First-principles data

When chalcopyrite ZnSnAs2 (I-42d) is calculated with BLYP, the G$_{iso}$ is 28.4 GPa, the isotropic modulus of elasticity E is 70.1 GPa, the ν$_{iso}$ is 0.232, the elastic constant C$_{11}$ is 69.4 GPa, the elastic constant C$_{12}$ is 30.5 GPa and the elastic constant C$_{13}$ is 30.4 GPa. Experiment gives it a Young's modulus of 98 GPa.
We ran optB86b-vdW on η-TiNi3 (P63/mmc) and found that its cell volume per atom is 11.5 A^3/atom. When it is measured, the volume is 11.67 Å³/atom (diffraction).
When Pb2V2O5(SeO3)2 (P-1) is calculated with vdW-DF-cx, the heat of formation is -1.63 eV/atom.
When bismuth zinc oxyborate (Pba2) (at the r2SCAN geometry) is calculated with HISS, the theoretical minimum vertical gap between the valence and conduction bands is 4.52 eV.
When Sc3CrO6 (R-3) is calculated with PBE0, the spin moment per Cr atom is 2.47 μB.
We ran PBEsol with its own U and V on ilmenite cobalt titanium trioxide (after r2SCAN+U structural relaxation) and found that its spin moment per Co atom is 2.60 μB. In the lab, it shows an ordered moment of 3.08 μB (for Co, at 1.5 K, by neutron diffraction, on a powder).
When NiNb2O6 (Pbcn) is calculated with BLYP, the cell volume per atom is 11.8 A^3/atom. Measurements on it find a volume of 11.09 Å³/atom (diffraction).
We ran vdW-DF-cx on C15 PrPt$_2$ and found that its heat of formation is -1.04 eV/atom.